Calculations on orthorhombic WSeTe (Pnma, No. 62) with r2SCAN+D3(BJ) yield a calculated Eg (direct) of 1.190 eV.
Calculations on a (11-20) slab of trigonal CdHgTe2 (P3m1, No. 156) (film 9.2 angstroms in thickness) with HSE06 hybrid DFT yield a calculated Eg (direct) of 1.819 eV.
With DFT (PBEsol), we obtain for a (0 0 1) slab of monoclinic LiAgF4 (P21/c, No. 14) (film 12.1 angstroms in thickness) a calculated Eg (direct) of 0.631 eV.
With HSE06@PBE, we obtain for the (100) surface of β-Ga2O3 (C2/m) (17.9 Å film) a calculated Eg (direct) of 4.012 eV. In experiments on bulk Ga2O3 (β, C2/m), the smallest direct gap is 4.9 eV (ARPES).
Calculations on tetragonal SnPb3O4 (I4mm, No. 107) with HSE06@PBE yield a calculated Eg (direct) of 2.647 eV.
With r2SCAN+D3(BJ)-ATM, we obtain for a freestanding sheet of rhombohedral Pt3Se4S2 (R3, No. 146) (2L) a calculated Eg (direct) of 0.939 eV.
Calculations on wurtzite CdTe (P63mc) with PBE+D3 yield a calculated Eg (direct) of 0.639 eV. Measurements on CdTe (P63mc) find a band gap of 1.47 eV (film, UV-Vis absorption).
Calculations on hexagonal diamond Si (P63/mmc, No. 194) with HSE06@PBE yield a calculated Eg (direct) of 1.681 eV. In the lab, Si (phase not stated) shows a smallest direct gap of 3.4 eV (4.2 K, at the Γ point).
Calculations on monoclinic BaSeS (Cc, No. 9) with DFT (PBEsol) yield a calculated Eg (direct) of 0.986 eV.
With HSEsol, we obtain for a (0 1 0) slab of monoclinic KYC4 (C2/m, No. 12) (film 9.7 angstroms in thickness) a calculated Eg (direct) of 3.556 eV.
Calculations on a (11-20) slab of rhombohedral Li2GeWO6 (R-3, No. 148) (film 7.6 angstroms in thickness) with HSE06@PBE yield a calculated Eg (direct) of 3.733 eV.
With HSE06@PBE, we obtain for a freestanding sheet of rhombohedral BiSbTe2Se (R3m, No. 160) (2L) a calculated Eg (direct) of 0.741 eV.